Simulation summary

Crystal, Space group, Case, expt., Method, Result
TaNiPt, C2/m, at 3 GPa, -, DFT (PBEsol), density of states within about 0.4 eV of the Fermi energy 0.508 states/eV per atom
Pd4In3Sn3, P2/c, -, -, hybrid DFT (HSE06), density of states within about 0.4 eV of the Fermi energy 0.297 states/eV per atom
C6H14N4O6, P21/c, under biaxial strain of +1.5% in the (100) plane, "unstrained C6H14N4O6 (P21/c): volume 9.47 Å³/atom (300 K, diffraction)", rVV10, average volume per atom 8.6 A^3/atom
CrSi2, Fddd, under +3.38% shear between [010] and [100], unstrained CrSi2 (P6222): smallest direct gap 0.67 eV (optical absorption), PBE0-1/3, calculated smallest direct gap 2.188 eV; median of the energy distribution of optical transitions 5.268 eV
Ba3Mn2O5, Immm, -, -, PBEsol+DMFT, largest long-lived d-shell local moment in the paramagnetic state 4.677 μB; largest instantaneous d-electron local moment 4.712 μB
SrNiP6, C2/m, -, -, SOGGA, ΔHf -0.36 eV/atom
Zr3NbGa2C2, P-3m1, -, -, PET-OMat-S (machine-learned potential), average volume per atom 16.4 A^3/atom
TlAuSe, P4/nmm, -, -, LDA+SOC, calculated bandgap 0.00 eV